Computed values

Mo3Cr3Si2 (R-3, no. 148), ε_[1-100] = +2%, uniaxial
functional: DFT-PBEsol
volume: 13 Å³ per atom

GaNaO2 (P63/mmc, no. 194)
functional: PET-MAD-S 1.6 (machine-learned potential)
volume: 12 Å³ per atom
experiment: GaNaO2 (Pna21): volume 13.12 Å³/atom (diffraction)

SnPbAg2O4 (P-6m2, no. 187)
functional: PET-OMat-S (machine-learned potential)
volume: 17 Å³ per atom

Sn4Y6CdMg (P4/mmm, no. 123)
functional: DFT (r2SCAN)
volume: 27 Å³ per atom

Sr2Pt4Si3 (I-4m2), -2% biaxial strain in the (100) plane
functional: MACE-MPA-0 (machine-learned potential)
volume: 19 Å³ per atom

Al3GaIn3P7 (R3m, no. 160), +2% equibiaxial strain in (0001)
functional: DFT (r2SCAN)
volume: 23 Å³ per atom

AgCr3O8 (C2/m, no. 12)
functional: DFT-PBEsol
volume: 13 Å³ per atom

Ta2Se3 (P21/m, no. 11), +3% equibiaxial strain in (001)
functional: HISS
volume: 21 Å³ per atom